First-principles data

r2SCAN+rVV10 predicts that SbI (No. 12) (no spin) has an atomic volume of 38.3 Å³/atom.
r2SCAN meta-GGA gives CrSi3 (Fmmm) an atomic volume of 13.0 Å³/atom.
r2SCAN+rVV10 gives SiS2 (No. 14) (no spin) an atomic volume of 22.9 Å³/atom. When SiS2 (I-42d) is measured, the volume is 21.34 Å³/atom (diffraction).
r2SCAN meta-GGA gives a (011)-oriented GaFe6Ti5 surface (No. 65) (no spin) a surface energy per unit area of 3.16 J m⁻².
r2SCAN+U predicts that FeMn2LaCa2O9 (No. 165) has a mass density of 5.32 g/cm3 and an energy relative to the most stable decomposition products of 7 meV atom⁻¹.
r2SCAN meta-GGA gives Co3Fe (No. 187) a formation energy from the elements of 0.07 eV per atom.
HSE06 hybrid DFT predicts that TiCa2GeO6 (No. 14) has a theoretical E_g^dir of 4.87 eV.
a test of r2SCAN's magnetic order (no splitting calculated) predicts that RuZrO4 (No. 18) (remark: not an altermagnet) has a HSE06 mean altermagnetic band splitting of 0.000 eV.